First-principles data

| compound | space group | system | method | result | experimental value |
|---|---|---|---|---|---|
| MnTe (manganese telluride) | I-4m2 | - | r2SCAN | largest spin moment on one atom 4.276 μB | MnTe (NiAs type, P63/mmc): ordered moment = 5 μB (for Mn) |
| K3CoF5 | I4/mcm | - | r2SCAN | largest spin moment on one atom 2.690 μB | - |
| Mn2PBr | P3m1 | - | HSE03 | largest spin moment on one atom 4.025 μB | - |
| Mn2WO6 | Cmce | - | PBE+U | largest spin moment on one atom 4.160 μB | - |
| NaCoTiO4 | Pnma | - | PBE+U | largest spin moment on one atom 0.000 μB | - |
| Li2VO3 | Cc | spins alternating (001) planes | PBE+U | largest spin moment on one atom 0.972 μB | - |
| Ag3Fe3CrO8 | C2/m | - | r2SCAN | largest spin moment on one atom 3.980 μB | - |
| Ti3VO8 | Cm | -3% biaxial strain in the (001) plane | LDA | largest spin moment on one atom 0.926 μB | - |
| RbTlV2O6 | Pm | - | r2SCAN | largest spin moment on one atom 0.000 μB | - |
| CaCr2O4 (calcium chromite) | Fd-3m | spins alternating (001) planes | PBEsol | largest spin moment on one atom 2.669 μB; energy relative to the ferromagnetic start -26.98 meV per Cr atom | CaCr2O4 (Pnma): ordered moment = 2.88 μB (for Cr, 1.5 K, neutron powder diffraction) |
| MnHfO2Br2 | Pmm2 | +3.6% uniaxial strain along [010] | rev-vdW-DF2 | largest spin moment on one atom 4.354 μB; energy relative to the unstrained cell 10.79 meV/atom; uniaxial stress, positive in tension 4.777 GPa | - |
| perovskite rubidium manganese fluoride | - | -1.5% biaxial strain in the (001) plane | PBEsol | largest spin moment on one atom 4.368 μB; energy relative to the unstrained cell 3.272 meV/atom; mean in-plane stress, positive in tension -2.135 GPa | - |